Sn4Mn4YLa2 [Immm] by HSE06 (remark: not the ground state) -> calculated band gap 0.0 eV
fluorite TiO2 [Fm-3m] by HSE06 -> calculated band gap 2.6 eV [lab value: TiO2 (phase not stated): band gap = 3.03 eV (0 K, direct)]
KNaPH [P3m1], +3% uniaxial strain along [11-20], other dimensions held by HSE06 -> calculated band gap 1.7 eV
Al2In4N3As3 [P3m1], constrained to the In4Ga2N3As3 lattice by HSE06 -> calculated band gap 0.0 eV
C6Br6 [P2_1/c] by HSE06+D3 -> calculated band gap 3.6 eV
BaKSb [F-43m] by CAM-B3LYP -> calculated band gap 4.2 eV
C16H24Cl4CuN2 [C2] by TPSSh -> calculated band gap 2.1 eV [lab value: optical gap = 2.53 eV (ligand-to-metal charge-transfer edge)]
TaNaI6 [C2/m], -2% biaxial strain parallel to (010) by HSE06+D3 -> calculated band gap 1.7 eV
GaTlLi2Se4 [Ama2] by r2SCAN -> calculated band gap 0.3 eV
HgZn2S2Se [R3m] by EV93 -> calculated band gap 0.7 eV
delafossite AgInO2, strained +3.38% in shear between [1-100] and [11-20] by HSE06 -> calculated band gap 1.6 eV [lab value: unstrained AgInO2 (3-layer polytype, R-3m): band gap = 2.1 eV (powder, diffuse reflectance)]
Zr2TiSi2 [P4/mbm] by PBEsol+DMFT -> calculated band gap 0.0 eV
Ga2In6N [Fm-3m] by vdW-DF-cx -> calculated band gap 0.0 eV
Cu2YSi2 [I4/mmm], pressure: 16 GPa by PBEsol+U -> calculated band gap 0.0 eV
C38H52N2Se2 [P-1] by HISS -> calculated band gap 2.5 eV
Mn2SrF6 [P-31m] by HSE06 -> calculated band gap 4.6 eV
Heusler AlCo2Nb [Fm-3m], [001] axis strained uniaxially by -0.5% by LDA+SOC -> calculated band gap 0.0 eV
Mg3Pb3SSe5 [P3m1] by M06-SX -> calculated band gap 1.0 eV
AuAsSe [P21/m], at 4.5 GPa by HSE06 -> calculated band gap 0.0 eV
LaMn2GeSi [I4mm], +1.5% biaxial strain in the (001) plane by AM05 -> calculated band gap 0.0 eV
V6WPd [Fmmm] by PBEsol -> calculated band gap 0.0 eV
BiYO2Se [Cmcm], -1.2% biaxial strain parallel to (100) by PBEsol -> calculated band gap 1.5 eV
C10H6Se2 [P-1], at 0.5 GPa by rVV10 -> calculated band gap 2.0 eV
CS2 [Pnma], pressure: 2 GPa by HSE06+D3 -> calculated band gap 3.5 eV
Co2In3MnS8 [R-3m] by HSE06 -> calculated band gap 0.0 eV
NiCaN [P4/mmm], [001] axis strained uniaxially by +1.6% by PBEsol+DMFT -> calculated band gap 0.0 eV
TaMoTiO6 [P-31c], [11-20] axis strained uniaxially by -3% by HSE06 -> calculated band gap 1.6 eV
Ge2S3Te, ultrathin sheet, biaxial in-plane strain ε = -1.6% by LDA -> calculated band gap 0.0 eV
Zn2CuCdO4 [P2/m], pressure: 4 GPa by SOGGA -> calculated band gap 0.0 eV
Ti6C3S2 [C2/m] by HSEsol -> calculated band gap 0.0 eV
α-Li3N, +2% biaxial (0001) strain at constant perpendicular cell length by r2SCAN -> calculated band gap 1.4 eV [lab value: unstrained Li3N (P6/mmm): band gap = 2.2 eV (300 K)]
PtBa2F6 [I4/mmm] by r2SCAN (remark: doubtful: a missing or small moment may come from starting with too little spin, or none) -> calculated band gap 0.0 eV